Task: estimate the PET-MAD, on structures that it relaxed and DFT didn't result for rhombohedral GaRh$_{4}$Ge$_{3}$(10$\bar{1}$1) surface (R3) (remark: on the first side of (10−11), O next to Ge, H to Rh).
Answer: dissociative adsorption barrier of gas-phase H$_{2}$O (MLIP, on MLIP-relaxed structures) 0.67 eV, dissociation barrier of adsorbed H$_{2}$O (MLIP, on MLIP-relaxed structures) 1.11 eV, energy of the H$_{2}$O dissociation transition state, optimised and evaluated with a machine-learned interatomic potential 0.67 eV and machine-learned force field (MLFF) energy of side-by-side H$_{2}$O dissociation products at MLFF-optimized geometries 0.22 eV

Q: What does r²SCAN give for the (111) surface of HfAu2Zn (Fm-3m)?
A: The work function φ is 4.8 eV.

Task: estimate the r²SCAN result for cubic ZnSc$_{3}$O(100) surface (Pm$\bar{3}$m).
Answer: r2SCAN molecular adsorption energy of H$_{2}$ -0.38 eV

Q: What does r2SCAN+rVV10 give for Cd3ZnO4 (Pmn21)?
A: The computed band-gap energy is 0.2 eV.
Experiment gives Cd3ZnO4 (alloy, Fm-3m) an optical gap of 2.8 eV.

Task: estimate the HSE06+D3 result for Cd2SbBr (I-42d).
Answer: computed band-gap energy 1.3 eV

Task: estimate the r²SCAN result for tetragonal AuCo$_{2}$Y$_{5}$ (I4/mcm).
Answer: modulus of elasticity in shear 11 GPa and Young modulus 31 GPa

Q: What does r²SCAN give for As as a dilute alloying solute in orthorhombic CuY$_{2}$Ge$_{3}$ (Fmmm)?
A: The E$_{sol}$(As) is 0.03 eV, the dissolution energy of arsenic at saturation is 1.62 eV, the misfit volume of As is 0.9 Å³ and the heat of solution at saturation minus that from the element is 1.59 eV.

Task: estimate the HSE06+D3 result for tetragonal SnCdLi$_{2}$Te$_{4}$ (I$\bar{4}$2m).
Answer: computed band-gap energy 1.7 eV

Q: What does r²SCAN give for monoclinic cesium trivanadate (P2$_{1}$/m)?
A: The average volume per atom is 15 Å^3/atom.

Q: What does r²SCAN give for orthorhombic Co$_{2}$Sc$_{3}$Ge$_{3}$ (Cmcm)?
A: The bulk modulus K is 115 GPa.

Task: estimate the r²SCAN result for rock salt yttrium bismuthide (Fm$\bar{3}$m).
Answer: average energy of a set of vacancies 2.61 eV

Task: estimate the r²SCAN result for orthorhombic lithium thioantimonate (Pmn2$_{1}$).
Answer: E$_{f}$ -1.0 eV per atom